DFT results

Q: What does r²SCAN+rVV10 give for WReS2Se2 [#187] (+2.25% (0001) biaxial strain)?
A: The volume is 19.4 Å³/atom.

Task: estimate the PET-OMAD-S (machine-learned potential) result for ordered AlAs0.5Sb0.5 [#123] (pressurized to 4 GPa).
Answer: volume 19.6 Å³/atom

Q: What does PBEsol give for SnC [P3m1]?
A: The volume is 16.3 Å³/atom.

Task: estimate the PBEsol result for Pb6CdSe7 [R-3m].
Answer: volume 27.4 Å³/atom

Task: estimate the SevenNet-l3i5 (machine-learned potential) result for the gallium aluminum antimonide Ga2AlSb3 [#119].
Answer: volume 29.7 Å³/atom

Task: estimate the PBE result for the magnesium mercury nitride MgHg2N2 [#140].
Answer: volume 17.5 Å³/atom

Measurements on Ag (Fm-3m) find a volume of 16.87 Å³/atom (diffraction).
Q: What does PBEsol give for fcc Ag?
A: The volume is 16.6 Å³/atom.

Task: estimate the PBE result for the lanthanum lutetium fluoride LaLuF6 [#10].
Answer: volume 16.4 Å³/atom